* zinc-blende GaN (space group F-43m), Si substituting for N, 1 in 16: r²SCAN (remark: doubtful) calculated max. energy gap near E<sub>F</sub> 0.673 eV [measured: undoped GaN (zincblende, F-43m): band gap 3.3 eV (0 K, direct)]
* orthorhombic ordered W<sub>0.5</sub>Mo<sub>0.5</sub>Se<sub>2</sub> (space group Pmma), S<sub>Se</sub> (next to 2 Mo and 1 W), 1 in 16: HSE06@PBE calculated max. energy gap near E<sub>F</sub> 1.220 eV, calculated gap between the highest occupied and lowest unoccupied levels 1.220 eV [measured: W0.5Mo0.5Se2 (monolayer, P63/mmc): optical gap 1.63 eV (monolayer, 12 K, photoluminescence)]
* hexagonal Sr<sub>2</sub>TlAsI<sub>2</sub> (space group P-6m2), under +0.75% of biaxial strain in the (0001) plane (on the ordered crystal's own axes): HSE calculated max. energy gap near E<sub>F</sub> 0.764 eV, calculated gap between the highest occupied and lowest unoccupied levels 0.764 eV
* CaMgAsI (space group Pmm2), Ge substituting for As, 1 in 8: B3LYP calculated max. energy gap near E<sub>F</sub> 1.784 eV, calculated gap between the highest occupied and lowest unoccupied levels 1.784 eV, net spin magnetisation per cell 1 Bohr magnetons, maximum local spin moment 0.298 Bohr magnetons
* orthorhombic Y<sub>2</sub>Sc<sub>5</sub>InN<sub>8</sub> (yttrium scandium indium nitride) (space group C222), Cd<sub>Sc</sub> (site 4 of 4), 1 in 10: GGA-PBEsol calculated max. energy gap near E<sub>F</sub> 0.654 eV, calculated gap between the highest occupied and lowest unoccupied levels 0.000 eV
* rock-salt ZnO (space group Fm-3m): PW91 calculated max. energy gap near E<sub>F</sub> 0.852 eV, calculated gap between the highest occupied and lowest unoccupied levels 0.852 eV [measured: ZnO (hexagonal): band gap 3.3 eV (4 K, direct)]
* rock-salt strontium telluride (space group Fm-3m): r²SCAN calculated max. energy gap near E<sub>F</sub> 2.171 eV, calculated gap between the highest occupied and lowest unoccupied levels 2.171 eV [measured: smallest direct gap 3.6 eV (optical spectroscopy)]
* monoclinic ordered Ge<sub>0.2</sub>Si<sub>0.8</sub> (space group C2/m), neutral Ge<sub>Si</sub> (site 1 of 4), 30-atom cell: HSE06@PBE calculated max. energy gap near E<sub>F</sub> 1.258 eV, calculated gap between the highest occupied and lowest unoccupied levels 1.258 eV [measured: Ge0.2Si0.8 (alloy, amorphous): optical gap 1.62 eV (film, hydrogenated (a-Si1-xGex:H), glow discharge)]
* trigonal ordered Si<sub>0.5</sub>Sn<sub>0.5</sub> (space group P3m1): r²SCAN calculated max. energy gap near E<sub>F</sub> 0.376 eV, calculated gap between the highest occupied and lowest unoccupied levels 0.376 eV
* tetragonal Sr<sub>2</sub>ZrSnO<sub>6</sub> (strontium zirconium tin oxide) (space group I4/m), La<sub>Sr</sub>, 1 in 6: PW91 calculated max. energy gap near E<sub>F</sub> 3.351 eV, calculated gap between the highest occupied and lowest unoccupied levels 0.000 eV
* rhombohedral Mg<sub>2</sub>GaAl<sub>3</sub>O<sub>8</sub> (magnesium gallium aluminum oxide) (space group R-3m), neutral Ga<sub>Mg</sub>, 28-atom cell: HSE03 (remark: doubtful: the moment doesn't fit the electron count, so bands are partly filled on this k-mesh) calculated max. energy gap near E<sub>F</sub> 4.651 eV, calculated gap between the highest occupied and lowest unoccupied levels 0.000 eV, net spin magnetisation per cell 0.778 Bohr magnetons, maximum local spin moment 0.111 Bohr magnetons
* Li2O (space group Fm-3m), neutral O vacancy, 48-atom cell: GGA-PBE calculated max. energy gap near E<sub>F</sub> 2.526 eV, calculated gap between the highest occupied and lowest unoccupied levels 2.313 eV [measured: undoped Li2O (Fm-3m): band gap 8.0 eV (single crystal)]
* trirutile magnesium tantalate, neutral Vac<sub>O</sub> (site 2 of 2), 36-atom cell: PBE0@PBE calculated max. energy gap near E<sub>F</sub> 3.207 eV, calculated gap between the highest occupied and lowest unoccupied levels 2.335 eV [measured: MgTa2O6 (P42/mnm): optical gap 4.28 eV (at an unstated temperature, from the absorption edge in transmission, on a single crystal)]
* HfZrTi2O8 (space group I-4): r2SCANh calculated max. energy gap near E<sub>F</sub> 4.513 eV, calculated gap between the highest occupied and lowest unoccupied levels 4.513 eV
* trigonal ordered Mg<sub>0.125</sub>Zn<sub>0.875</sub>O (space group P3m1): GGA-PBEsol calculated max. energy gap near E<sub>F</sub> 0.852 eV, calculated gap between the highest occupied and lowest unoccupied levels 0.852 eV
* Y2TaNbO8 (space group C2): HSE06@PBE calculated max. energy gap near E<sub>F</sub> 5.686 eV, calculated gap between the highest occupied and lowest unoccupied levels 5.686 eV